{"formula": "Cs2AgNbTe4", "sg": "P-1, no. 2", "xc": "r2SCAN+rVV10", "volume [Å³/atom]": 39.4}
{"formula": "RhBO3", "sg": "R-3c, no. 167", "xc": "r²SCAN", "electronic permittivity by r2SCAN": 6.90}
{"formula": "Mg2Ti3O8 (001)", "sg": "P-1, no. 2", "xc": "r²SCAN", "ionization energy [eV]": 7.05}
{"formula": "Na2TaNbO4", "sg": "P-3m1", "xc": "r²SCAN", "shear modulus [GPa]": 116, "Young's modulus [GPa]": 282}
{"formula": "RhTl3", "sg": "P42/mnm, no. 136", "xc": "r²SCAN", "density [g/cm³]": 12.09, "energy above competing phases [meV/atom]": 16, "cohesive energy [eV/atom]": 2.92, "states at Fermi level [per eV per atom]": 0.603}
{"formula": "LiAlSi5", "sg": "Cmc21", "case": "(112) surface", "xc": "r²SCAN", "surface energy [J/m2]": 0.96}
{"formula": "Fe9Sn", "sg": "P4/m", "case": "(120) surface", "xc": "r²SCAN", "surface energy [J/m2]": 2.00}
{"formula": "LiCuTe", "sg": "F-43m", "xc": "r²SCAN", "shear modulus [GPa]": 25, "Young's modulus [GPa]": 64}
{"formula": "TlInF6", "sg": "P21/m, no. 11", "xc": "r²SCAN", "density [g/cm³]": 7.50, "cohesive energy [eV/atom]": 3.61}
{"formula": "orthorhombic perovskite SrPbO3", "xc": "HSE06", "calculated band gap [eV]": 1.37, "experiment": "band gap = 1.76 eV (optical)"}
{"formula": "Y3AlN2", "sg": "P63/mmc, no. 194", "xc": "r²SCAN", "net moment [μB/atom]": 0.00}
{"formula": "MgAgAs-type ScAuSn", "xc": "Meep, on r2SCAN with the gap of HSE06", "wire-grid extinction ratio at 365 nm [dB]": 34.9, "wire-grid transmittance at 365 nm [%]": 64}